Calculated properties

GGA-PBE gives Li2YInO4 [I-4m2] (remark: without LO-TO splitting) a maximum zone-center phonon frequency (no LO-TO splitting) of 504 cm-1. GGA-PBE predicts that CsCl-type InPd (+2% biaxial strain in the (001) plane) (remark: without LO-TO splitting) has a maximum zone-center phonon frequency (no LO-TO splitting) of 129 cm-1. GGA-PBE predicts that In2PAs [P-4m2] (+3% biaxial strain in the (001) plane) (remark: without LO-TO splitting) has a maximum zone-center phonon frequency (no LO-TO splitting) of 271 cm-1. AM05 predicts that wurtzite InSb (+1% biaxial strain in the (0001) plane) (remark: without LO-TO splitting) has a maximum zone-center phonon frequency (no LO-TO splitting) of 174 cm-1. In the lab, unstrained InSb (F-43m) shows a highest zone-centre phonon of 179.5 cm⁻¹ (300 K, THz-TDS and far-FTIR reflectivity). PET-OMAD-S (machine-learned potential) predicts that Ta3VO10 [Pm] (remark: without LO-TO splitting) has a maximum zone-center phonon frequency (no LO-TO splitting) of 932 cm-1. PET-OMAD-S (machine-learned potential) predicts that CuTi [R-3m, #166] (remark: without LO-TO splitting) has a maximum zone-center phonon frequency (no LO-TO splitting) of 234 cm-1. GGA-PBE predicts that TaTiN2 [Imm2] (remark: without LO-TO splitting) has a maximum zone-center phonon frequency (no LO-TO splitting) of 639 cm-1. PBE+D3(BJ) predicts that MoTaSe$_{2}$Te$_{2}$ [P-6m2, #187] (remark: without LO-TO splitting) has a maximum zone-center phonon frequency (no LO-TO splitting) of 328 cm-1. SevenNet-l3i5 (machine-learned potential) predicts that NiPtCo$_{2}$ [P4/mmm, #123] (remark: without LO-TO splitting) has a maximum zone-center phonon frequency (no LO-TO splitting) of 262 cm-1. DFT-LDA predicts that CdRbBr$_{3}$ [Pm-3m, #221] (remark: without LO-TO splitting) has a maximum zone-center phonon frequency (no LO-TO splitting) of 176 cm-1. GGA-PBEsol gives orthorhombic Ca2Si [Pnma] (+3.6% shear strain between [100] and [010]) (remark: without LO-TO splitting) a maximum zone-center phonon frequency (no LO-TO splitting) of 265 cm-1. r²SCAN gives an atomically thin sheet of HgCl$_{2}$ (remark: without LO-TO splitting) a maximum zone-center phonon frequency (no LO-TO splitting) of 223 cm-1. PBE+D3(BJ) predicts that ZrPCl [P3m1] (remark: without LO-TO splitting) has a maximum zone-center phonon frequency (no LO-TO splitting) of 356 cm-1. PET-MAD-S 1.6 (machine-learned potential) gives CdHgSe2 [P3m1] (remark: without LO-TO splitting) a maximum zone-center phonon frequency (no LO-TO splitting) of 180 cm-1. PBE+D3 gives trigonal Te (+1.6% biaxial strain in the (0001) plane) (remark: without LO-TO splitting) a maximum zone-center phonon frequency (no LO-TO splitting) of 127 cm-1. Experimentally, unstrained Te (P3221) has a highest zone-centre phonon of 141 cm⁻¹ (Raman at room temperature). PET-OMat-S (machine-learned potential) predicts that GaInAs$_{2}$ [P3m1, #156] (-3% biaxial strain in the (10-10) plane) (remark: without LO-TO splitting) has a maximum zone-center phonon frequency (no LO-TO splitting) of 246 cm-1. GGA-PBE predicts that Si$_{2}$Bi$_{2}$O [I4/mmm, #139] (remark: without LO-TO splitting) has a maximum zone-center phonon frequency (no LO-TO splitting) of 892 cm-1. PET-OMat-S+D3(BJ) (machine-learned potential) gives In$_{5}$P$_{4}$As [Imm2, #44] (remark: without LO-TO splitting) a maximum zone-center phonon frequency (no LO-TO splitting) of 331 cm-1. PET-OMat-S (machine-learned potential) gives Sr$_{2}$SbNbTe$_{6}$ [P-3m1, #164] (remark: without LO-TO splitting) a maximum zone-center phonon frequency (no LO-TO splitting) of 170 cm-1. GGA-PBE predicts that ZrCd2 [I4/mmm] (+1.5% biaxial strain in the (001) plane) (remark: without LO-TO splitting) has a maximum zone-center phonon frequency (no LO-TO splitting) of 144 cm-1. GGA-PBE gives ZrTiN2 [P4/mmm] (remark: without LO-TO splitting) a maximum zone-center phonon frequency (no LO-TO splitting) of 550 cm-1. GGA-PBEsol gives δ-HfN (remark: without LO-TO splitting) a maximum zone-center phonon frequency (no LO-TO splitting) of 513 cm-1. GGA-PBE gives wurtzite CdSe [P63mc] (+1% uniaxial strain along [0001], other dimensions held) (remark: without LO-TO splitting) a maximum zone-center phonon frequency (no LO-TO splitting) of 170 cm-1. GGA-PBEsol gives InBNP [P3m1, #156] (-2.4% biaxial strain in the (0001) plane) (remark: without LO-TO splitting) a maximum zone-center phonon frequency (no LO-TO splitting) of 947 cm-1. MACE-MPA-0 (machine-learned potential) gives Zn$_{3}$Mg$_{2}$O$_{5}$ [R3m, #160] (remark: without LO-TO splitting) a maximum zone-center phonon frequency (no LO-TO splitting) of 571 cm-1. DFT-LDA predicts that InGaSe2 [R3m] (-0.8% biaxial strain in the (0001) plane) (remark: without LO-TO splitting) has a maximum zone-center phonon frequency (no LO-TO splitting) of 275 cm-1. SevenNet-l3i5+D3(BJ) (machine-learned potential) gives LiPO$_{3}$ [R3m, #160] (remark: without LO-TO splitting) a maximum zone-center phonon frequency (no LO-TO splitting) of 1254 cm-1. PET-OMat-S (machine-learned potential) predicts that a sheet of FeSe (+0.8% biaxial strain in its plane) (remark: without LO-TO splitting) has a maximum zone-center phonon frequency (no LO-TO splitting) of 306 cm-1. GFN1-xTB (tight binding) gives 2H-WSe$_{2}$ [P6$_{3}$/mmc, #194] (+2.4% biaxial strain in the (0001) plane) (remark: without LO-TO splitting) a maximum zone-center phonon frequency (no LO-TO splitting) of 301 cm-1. Experiment gives unstrained WSe2 (P63/mmc) a highest zone-centre phonon of 310 cm⁻¹ (resonant Raman scattering). MACE-MPA-0 (machine-learned potential) gives GaYN2 [P3m1] (remark: without LO-TO splitting) a maximum zone-center phonon frequency (no LO-TO splitting) of 520 cm-1. MACE-MPA-0 (machine-learned potential) predicts that LaSi2NbO8 [I-4m2] (remark: without LO-TO splitting) has a maximum zone-center phonon frequency (no LO-TO splitting) of 986 cm-1. MACE-MPA-0 (machine-learned potential) predicts that Mn$_{3}$Cd$_{2}$MgTe$_{6}$ [P4/mmm, #123] (remark: without LO-TO splitting) has a maximum zone-center phonon frequency (no LO-TO splitting) of 195 cm-1.